| Compound | Space group | System | Functional | Remark | Atomic volume [Å³/atom] | observed |
|---|---|---|---|---|---|---|
| orthorhombic LuMoN3 | Ama2, orthorhombic | - | LDA | - | 13.4 | - |
| CH3Cl | P21/c | at 2 GPa | HSE06+D3(BJ) | - | 10.5 | - |
| tetragonal CrPt9Ag2 | P4/mmm, tetragonal | nonmagnetic calculation | r²SCAN | - | 15.2 | - |
| orthorhombic Nb6Cr5Ni | Immm, orthorhombic | - | SevenNet-0 (machine-learned potential) | - | 14.7 | - |
| rhombohedral Mo2V2C3 | R3m, rhombohedral | - | r²SCAN | - | 10.5 | - |
| SrAgAl | P-62m | - | HSE06 | - | 25.4 | - |
| orthorhombic FeZn3O4 | Amm2, orthorhombic | parallel spin configuration | LDA | - | 11.3 | - |
| Ga4NAs3 | Pmm2 | - | PBEsol | - | 19.3 | - |
| FeSbTe | P21/c | +0.75% uniaxial strain along [100] | PET-OMAD-S (machine-learned potential) | - | 20.0 | - |
| monoclinic Lu2OS2 | P21/c, monoclinic | at p = 2.5 GPa | PBEsol | - | 17.3 | - |
| tetragonal RhPd8 | I4/mmm, tetragonal | under biaxial strain of +2.25% in the (001) plane | r²SCAN | - | 15.0 | - |
| trigonal In7GaSe4S4 | P3m1, trigonal | - | r2SCAN+D3(BJ) | - | 27.4 | - |
| rhombohedral cadmium sulfide | R3m, rhombohedral | under uniaxial strain of -3% in the [1-100] direction | r²SCAN | - | 25.2 | unstrained CdS (F-43m): volume 24.81 Å³/atom (diffraction) |
| monoclinic Co3PdTe8 | C2/m, monoclinic | under uniaxial strain of -1.6% in the [010] direction | PBEsol | - | 22.1 | - |
| orthorhombic Ag2GeS2Te | Imm2, orthorhombic | - | PBEsol | - | 24.3 | - |
| hcp zirconium | - | - | LDA | - | 21.8 | volume 23.28 Å³/atom (diffraction) |
| trigonal FePbTeO6 | P312, trigonal | - | r²SCAN | - | 13.4 | - |
| trigonal La3In2Ga | P-3m1, trigonal | under biaxial strain of +0.8% in the (11-20) plane | r²SCAN | - | 29.9 | - |
| Ti3VMo4Pd4 | I4mm | - | SevenNet-l3i5 (machine-learned potential) | - | 15.6 | - |
| monoclinic Ca4FeNi2C5 | C2/m, monoclinic | under biaxial strain of -1.5% in the (001) plane | PBEsol | not the ground state | 15.1 | - |
| SrPbO3 | R-3c | - | HSE06 | - | 14.6 | SrPbO3 (Pnma): volume 14.54 Å³/atom (diffraction) |
| monoclinic Li2CrBr4 | C2/m, monoclinic | - | r²SCAN | - | 23.5 | - |
| cubic LiAl2 | Fm-3m, cubic | - | HSEsol | - | 17.2 | - |
| tetragonal PuRh2Si2 | I4/mmm, tetragonal | - | r²SCAN | not the ground state | 16.5 | - |